First-principles data

r2SCAN meta-GGA predicts that InAgBa₄ [P4/mmm] has a reflectance (450 nm) of 35 %, a reflectance (550 nm) of 46 %, a reflectance (633 nm) of 52 % and a reflectance (650 nm) of 52 %. r2SCAN meta-GGA gives Na₅AlP₂O₈F₂ [P-3] a mean Bader basin volume (Na) of 8.3 Å³, a mean Bader basin volume (Al) of 3.1 Å³, a mean Bader basin volume (P) of 2.8 Å³, a mean Bader basin volume (O) of 16.1 Å³ and a mean Bader basin volume (F) of 13.8 Å³. r2SCAN meta-GGA predicts that Zn₄RuTi [F-43m] has a bulk over shear modulus of 1.71, a longitudinal sound speed of 5.81 km/s, a transverse sound speed of 3.33 km/s, a mean sound speed of 3.70 km/s, a Debye temperature of 462 K and a minimum lattice thermal conductivity of 1.2 W/(m K). r²SCAN with spin–orbit coupling gives CdBaO₂ [Pnma] a valence spin splitting of 0.00 meV, a valence spin splitting coefficient α of 0.00 eV Å, a conduction spin splitting of 0.00 meV and a conduction spin splitting coefficient α of 0.00 eV Å. r2SCAN meta-GGA gives In₉Rh₄Sc₁₁ [Cmmm] an electrons per atom (filled shells, Sc 3d) of 1.8, a band centre from the Fermi level (filled shells, Sc 3d) of -1.82 eV, an electrons per atom (filled shells, Rh 4d) of 8.4, a band centre from the Fermi level (filled shells, Rh 4d) of -2.64 eV, an electrons per atom (filled shells, In 5s) of 1.2 and a band centre from the Fermi level (filled shells, In 5s) of -5.94 eV. r²SCAN+rVV10 predicts that La₄Sb₂AsN₂ [C2/m] has an elastic constant (C44) of 34.0 GPa, an elastic constant (C55) of 13.9 GPa, an elastic constant (C66) of 34.7 GPa, an elastic constant (C15) of 6.6 GPa, an elastic constant (C25) of -0.3 GPa and an elastic constant (C35) of 3.3 GPa. r²SCAN+rVV10 predicts that K3Na2SnAs3 [Cmce] has a gap slope with pressure of 120 meV/GPa, a computed gap slope with log volume of -2.81 eV, a computed least direct gap slope with log volume of -2.38 eV and a hydrostatic bulk modulus of 23.4 GPa. r2SCAN meta-GGA gives PdSrGe₂Si [I4mm] a permittivity at 633 nm (ε1) of -2.2 and a permittivity at 633 nm (ε2) of 13. r2SCAN meta-GGA gives K3Cu3P2 [R-3m] a volume of 23.1 Å³/atom. Measurements on it find a volume of 23.53 Å³/atom (diffraction). r²SCAN+U gives WYSr₂O₆ [P2₁/c] an electron density of states mass of 1.3 m_e, an effective density of conduction states at 300 K of 3.7e+19 per cm³, a distance to the next conduction band of its spin of 0.00 eV, a distance to the conduction bottom of the other spin of 0.39 eV, a hole mass of 4.6 m_e and a hole density of states mass of 3.7 m_e. r²SCAN+U+rVV10 gives CuCr₂O₇·2H₂O [P2₁/c] a net moment of 0.06 μB/atom. r²SCAN+rVV10 predicts that C₁₆H₂₁N₃ [Cc] has a mean Bader charge (C) of 0.18 e, a mean Bader charge (H) of 0.04 e and a mean Bader charge (N) of -1.23 e. r2SCAN meta-GGA predicts that In₂AgIr₂Mg₅ [P4/mbm] has a states at the Fermi level per eV per atom of its element (Ir 5d) of 0.33, a states at the Fermi level per eV per atom of its element (Ag 4d) of 0.021, a states at the Fermi level per eV per atom of its element (In 5s) of 0.055 and a states at the Fermi level per eV per atom of its element (In 5p) of 0.43. r2SCAN meta-GGA gives Ir₂LaP [Cmcm] a states at the Fermi level per eV per atom of its element (La 5d) of 0.34, a states at the Fermi level per eV per atom of its element (La 4f) of 0.056, a states at the Fermi level per eV per atom of its element (Ir 5d) of 0.27 and a states at the Fermi level per eV per atom of its element (P 3p) of 0.16. r2SCAN meta-GGA gives LaNiC [P-1] a states at the Fermi level of 0.56 per eV per atom. r2SCAN meta-GGA gives NiBaSbH₂ [P6₃/mmc] a wavelength (dip in reflectance) of 400 nm and a reflectance (dip in reflectance) of 20 %. r2SCAN meta-GGA predicts that Sc3Ag9Zn2 [Immm] has a field gradient Vzz (Zn) of 1.43 ×10²¹ V/m², a field gradient's asymmetry (Zn) of 0.31, a quadrupole coupling size (Zn) of 4.23 MHz and a highest NQR line (Zn) of 1.25 MHz. r²SCAN shifted to the HSE06 gap gives Ca₄GeN₄ [P2₁/c] a computed onset above band gap of 0.09 eV, an onset of direct absorption at 10 per μm of 3.40 eV, a direct absorption at 589 nm of 0.00 per μm and an efficiency of an ideal solar cell 0.5 μm thick by direct absorption of 11.0 %. r²SCAN+U+rVV10 gives CsYVCl6 [P312] an energy above hull of 52 meV/atom and a density of 2.73 g/cm³. r2SCAN meta-GGA gives Sn₂Au₃Ca₂ [R-3m] a resistivity times mean free path along worst axis of 34.0 ×10⁻¹⁶ Ω m². r2SCAN meta-GGA predicts that Zn₆CuPd₂ [P6/mmm] has a reflectance (450 nm) of 48 %, a reflectance (550 nm) of 57 %, a reflectance (633 nm) of 71 % and a reflectance (650 nm) of 73 %. r2SCAN meta-GGA gives Ag₂Pd₈Rh [C2/m] a states at the Fermi level per eV per atom of its element (Rh 4d) of 2.02, a states at the Fermi level per eV per atom of its element (Pd 4d) of 0.97 and a states at the Fermi level per eV per atom of its element (Ag 4d) of 0.12. HSE06 hybrid DFT gives AgBaP [P-6m2] a computed band gap of 0.68 eV. r2SCAN meta-GGA predicts that Ca2Rh5B2Bi [P4/mbm] has a states at the Fermi level per eV per atom of its element (Ca 3d) of 0.10, a states at the Fermi level per eV per atom of its element (Rh 4d) of 0.56, a states at the Fermi level per eV per atom of its element (B 2p) of 0.16, a states at the Fermi level per eV per atom of its element (Bi 6s) of 0.11 and a states at the Fermi level per eV per atom of its element (Bi 6p) of 0.34. r2SCAN meta-GGA gives ordered Ga₀.₇₅Al₀.₂₅ [Imm2] an electrons per atom (filled shells, Ga 4s) of 1.2, a band centre from the Fermi level (filled shells, Ga 4s) of -5.26 eV, an electrons per atom (filled shells, Ga 4p) of 1.9, a band centre from the Fermi level (filled shells, Ga 4p) of -4.46 eV, an electrons per atom (filled shells, Al 3p) of 1.8 and a band centre from the Fermi level (filled shells, Al 3p) of -4.86 eV. r2SCAN meta-GGA gives Cu₂Pt₂Zr [C2/m] an elastic constant (C44) of 73.4 GPa, an elastic constant (C55) of 48.1 GPa, an elastic constant (C66) of 95.5 GPa, an elastic constant (C15) of 45.5 GPa, an elastic constant (C25) of -15.3 GPa and an elastic constant (C35) of -17.0 GPa. r2SCAN meta-GGA gives Sc2WFe3 [P63/mmc] an absorption of a small sphere in water (400 to 700 nm) of 14 μm²/μm³ and an absorption of a small sphere in water (700 to 1350 nm) of 4.7 μm²/μm³. r²SCAN+U predicts that CrAm2O4 [I4/mmm] has a volume of 12.9 Å³/atom. r²SCAN+rVV10 shifted to the HSE06 gap gives ordered Cs₀.₂₅Na₀.₇₅I [Cmmm] a refractive index at 589 nm (along a) of 1.86, a refractive index at 589 nm (along b) of 1.86 and a refractive index at 589 nm (along c) of 1.85. r2SCAN meta-GGA gives Mg₅Ca₆Sr [Cmmm] a bulk modulus of 23 GPa. r2SCAN meta-GGA gives LaAgMo2O8 [I-4] a gap slope with pressure of -46.8 meV/GPa, a computed gap slope with log volume of 3.80 eV, a computed least direct gap slope with log volume of 3.90 eV and a hydrostatic bulk modulus of 81.2 GPa. r2SCAN meta-GGA predicts that GaLaSi [I4₁md] has an interband ε2 (0.5 eV) of 57, an interband ε2 (0.75 eV) of 41, an interband ε2 (1 eV) of 31, an interband ε2 (1.25 eV) of 27, an interband ε2 (1.5 eV) of 24 and an interband ε2 (2 eV) of 15.